Fe1 Ni1 in #166 / DFT (PBE) / density of states within about 0.2 eV of the Fermi level: 0.877 states/eV per atom / mean Fermi velocity: 3.540 10⁵ m/s / spin polarisation near the Fermi level: -52.83 % / largest spin moment on one atom: 2.467 μB [experiment: Fe1 Ni1 (alloy, Fm-3m): ordered moment 2.6 μB (for Fe, neutron diffuse scattering)]
As1 Ga5 P4 in #44 / MACE-MPA-0 (machine-learned potential) / elastic Debye temperature: 376.4 K
Ga1 In1 S1 Se1 in #160, indium-site lead, 1-in-7 replacement / PBE+D3(BJ) / lattice constant a: 3.843 Å / lattice constant c: 24.09 Å / mean distance from the doped site to its 4 nearest neighbours: 2.975 Å / change in volume per atom: 1.855 %
S2 Se2 Ta1 W1 in #187, neutral tungsten vacancy, supercell size: 24 atoms / DFT-LDA / density of states within about 0.4 eV of the Fermi level: 0.714 states/eV per atom
B2 CoFe(110) surface in #221, film thickness 8.0 Å / DFT (PBE) / mean distance to the nearest neighbour: 2.417 Å / distance between the film's outermost nuclei: 6.067 Å / shortest distance between two atoms: 2.369 Å
Al1 Cd1 Hg1 Pd1 in #6 / DFT (PBE) (remark: doubtful: it includes the strain energy of another functional's geometry) / energy of mixing from PdCd2Al and PdHg2Al in the Pm structure: -6.888 meV/atom
scandium diboride, slab cut parallel to the (112̄0) plane, approximately 8 Å thick, with Zr on the outermost Sc sites / DFT (PBE) / density of states within about 0.2 eV of the Fermi level: 0.464 states/eV per atom
S1 Sn2 Te1(112̄0) surface in #166, film thickness 4.3 Å / HSE06 hybrid DFT / calculated smallest direct gap: 1.852 eV
Al2 Ti1 in #11 / MACE-MPA-0 (machine-learned potential) / volume: 15.9 Å³ per atom [experiment: Al2 Ti1 (Cmmm): volume 16.09 Å³/atom (diffraction)]
Co1 Cu1(001) surface in #10, film thickness 6.1 Å / WC / net moment: 0.84 μB per atom
L12 PdAu₃ in #221, neutral native palladium interstitial, supercell size: 32 atoms / DFT (PBE) / largest shift of a host atom: 1.852 Å
B1 Ga1 P2(112̄0) surface in #156, film thickness 7.1 Å / WC / ionization potential: 5.15 eV
C1 Mo1 W1 in #30, carbon-site fluorine (next to 4 Mo and 2 W), doped with 25% fluorine / DFT (PBE) / density of states within about 0.4 eV of the Fermi level: 0.637 states/eV per atom
TiNbCN in P4/mmm, neutral Ti-on-Nb antisite, 32-atom cell, from the pure elements / AM05 (remark: doubtful: it includes the strain energy of another functional's geometry) / defect formation energy: -1.01 eV
Al1 As2 Ga2 P1(112̄0) surface in #156, film thickness 4.0 Å / DFT (PBE) / mean distance to the nearest neighbour: 2.372 Å / distance between the film's outermost nuclei: 2.593 Å / shortest distance between two atoms: 2.307 Å
Hf3 N4 Ti1 in #221 / SCAN / density of states within about 0.4 eV of the Fermi level: 0.356 states/eV per atom
C1 Cr2 N1 Nb2(010) surface in #11, film thickness 7.6 Å / DFT (PBEsol) (remark: doubtful) / density of states within about 0.2 eV of the Fermi level: 0.684 states/eV per atom / spin polarisation near the Fermi level: 8.34 % / largest spin moment on one atom: 1.323 μB
zinc-blende gallium(III) arsenide(110) surface, film thickness 6.1 Å / DFT (PBEsol) (remark: doubtful: it includes the strain energy of another functional's geometry) / surface energy: 0.77 J/m² [experiment: surface energy 0.76 J/m² ((110) face, fracture surface energy)]
Fe1 Hf1 Ti2(110) surface in #123, film thickness 8.4 Å / WC (remark: doubtful) / work function: 4.16 eV
Hf1 S2 Te2 Zr1 in #6 / PBE+D3(BJ) / volume: 25.2 Å³ per atom
titanium monophosphide(112̄0) surface in #194, film thickness 6.9 Å / DFT (PBEsol) / work function: 4.40 eV
cubic Laves phase MgZn₂, neutral zinc vacancy, supercell size: 24 atoms / DFT-LDA / density of states within about 0.4 eV of the Fermi level: 0.248 states/eV per atom
Al4 Ni3 Pt1(110) surface in #123, film thickness 6.1 Å / PET-OMat-S (machine-learned potential) / surface energy: 1.40 J/m²
C1 N1 Sc2(110) surface in #123, film thickness 11.5 Å / r2SCAN meta-GGA / calculated band gap: 0.00 eV
Bi4S3Te3 in C2/m / PET-OMAD-S+D3(BJ) (machine-learned potential) / shear modulus (Hill average): 22.75 GPa / Young's modulus (Hill average): 57.79 GPa / Poisson's ratio (Hill average): 0.270
C1 Ge3 Si4(010) surface in #8, film thickness 9.2 Å / DFT (PBEsol) / density of states within about 0.2 eV of the Fermi level: 0.269 states/eV per atom
Mo1 Se1 Te1 in #186, ultrathin sheet, 1-layer slab / DFT-LDA / cleavage energy: 0.28 J/m²
yttrium niobate in #14 / MACE-MPA-0 (machine-learned potential) / volume: 13.6 Å³ per atom [experiment: YNbO4 (C2/c): volume 12.36 Å³/atom (diffraction)]
Al1 Ga2 In1 O6 in #8, neutral gallium vacancy (6-fold site), supercell size: 30 atoms, reference: pure elements / PW91 (remark: doubtful: it includes the strain energy of another functional's geometry) / defect formation energy: 8.26 eV
C1 Hf3 N4 Zr2 in #8, neutral hafnium vacancy (site 2 of 3), supercell size: 30 atoms, reference: pure elements / DFT (PBEsol) / defect formation energy: 4.27 eV
Al1 In1 N2(112̄0) surface in #166, film thickness 6.1 Å / DFT-LDA / mean distance to the nearest neighbour: 1.964 Å / distance between the film's outermost nuclei: 4.931 Å / shortest distance between two atoms: 1.887 Å
Mo1 Nb2 Re1 S8 in #25 / rev-vdW-DF2 / volume: 18.3 Å³ per atom